DFT results

CuCoSe$_2$ [P$\bar{4}$m2], at the lattice parameters of MnCoSe$_2$ by HSE06 hybrid DFT → DOS within ~0.2 eV of E$_F$ 0.419 states/eV per atom, spin polarization near E$_F$ 15.23 %, highest spin magnetic moment among all atomic sites 2.430 μB
Cr$_2$Ru [Fd$\bar{3}$m], under 4.5 GPa by optB88-vdW → DOS within ~0.2 eV of E$_F$ 0.747 states/eV per atom
Mn2FeAl [Fm-3m] by WC (remark: not the ground state) → DOS within ~0.2 eV of E$_F$ 1.133 states/eV per atom, mean Fermi speed 1.279 10⁵ m/s, spin polarization near E$_F$ 45.67 %, highest spin magnetic moment among all atomic sites 2.554 μB
CaLa$_2$Ni$_4$Ga$_2$ [C2/m], +1.5% shear deformation between [001] and [010] by DFT (PBEsol) → DOS within ~0.2 eV of E$_F$ 0.623 states/eV per atom, energy relative to the unstrained structure 0.569 meV/atom, τ$_{shear}$ 0.622 GPa
ordered Zr$_{0.5}$Ti$_{0.5}$PdSi$_2$ [Pm], -1.5% equibiaxial strain in (001) by DFT (PBEsol) → DOS within ~0.2 eV of E$_F$ 0.434 states/eV per atom, energy relative to the unstrained structure 4.031 meV/atom, mean biaxial stress (tension positive) -2.790 GPa
NiCu2 [C2/m], at 16 GPa by r2SCAN meta-GGA → DOS within ~0.2 eV of E$_F$ 0.617 states/eV per atom
NiCo2Sn2 [Pmma] by DFT (PBEsol) → DOS within ~0.2 eV of E$_F$ 0.748 states/eV per atom, spin polarization near E$_F$ -9.53 %, highest spin magnetic moment among all atomic sites 0.398 μB
CsCl-type CoSi [Pm-3m], -1% uniaxial strain along [111] by OFR2 → DOS within ~0.2 eV of E$_F$ 0.787 states/eV per atom, mean Fermi speed 2.310 10⁵ m/s, spin polarization near E$_F$ -67.28 %, highest spin magnetic moment among all atomic sites 0.690 μB, energy relative to the unstrained structure 0.946 meV/atom, uniaxial stress (+ tensile, − compressive) -2.541 GPa
anti-CdI2-type tantalum hemicarbide by OFR2 → DOS within ~0.2 eV of E$_F$ 0.236 states/eV per atom, mean Fermi speed 4.617 10⁵ m/s
VNi$_7$Ge$_2$ [I4/mmm], under 4 GPa by AM05 → DOS within ~0.2 eV of E$_F$ 0.417 states/eV per atom
Fe$_2$AlB$_2$ MAB phase, +2.4% equibiaxial strain in (001), other strain components zero by DFT (PBEsol) → DOS within ~0.2 eV of E$_F$ 0.524 states/eV per atom, spin polarization near E$_F$ -18.06 %, highest spin magnetic moment among all atomic sites 1.239 μB, mean biaxial stress (tension positive) 12.21 GPa; vs experiment: unstrained Fe2AlB2 (orthorhombic Fe2AlB2 type, Cmmm): ordered moment 1 μB (powder, for Fe, magnetometry)
CoPtAl$_6$ [P$\bar{6}$m2] by r2SCAN meta-GGA → DOS within ~0.2 eV of E$_F$ 0.322 states/eV per atom